First-principles data

Crystal  Symmetry  Functional  Result  measured
tetragonal YbIBr  I4/m  r²SCAN+rVV10  formation energy per atom -1.9 eV per atom  -
monoclinic Li$_{13}$Cr$_{5}$O$_{18}$  Cm  r²SCAN+U+rVV10  ρ 2.86 g/cm^3; ΔE vs. competing phases 32 meV/atom  -
hexagonal Cs$_{2}$KCd$_{3}$P$_{3}$  P-62m  r2SCAN  net magnetic moment μ 0.0 μB/atom  -
orthorhombic Ca$_{2}$Fe$_{2}$O$_{5}$  Pbam  r²SCAN+U  volume 12 A^3/atom  Ca2Fe2O5 (Pnma): volume 12.46 Å³/atom (300 K, diffraction)
orthorhombic BaBiO$_{2}$I  Cmcm  HSE06 with spin-orbit coupling  calculated VBM–CBM gap 3.7 eV  -
rhombohedral K$_{3}$Au$_{3}$Sb$_{2}$  R-3m  r²SCAN+rVV10  formation energy per atom -0.5 eV per atom  -
hexagonal LuOsGe  P-62m  r2SCAN  calculated VBM–CBM gap 0.0 eV  -
Ta2RuB2  I4/mmm  r2SCAN  formation energy per atom 0.0 eV per atom  -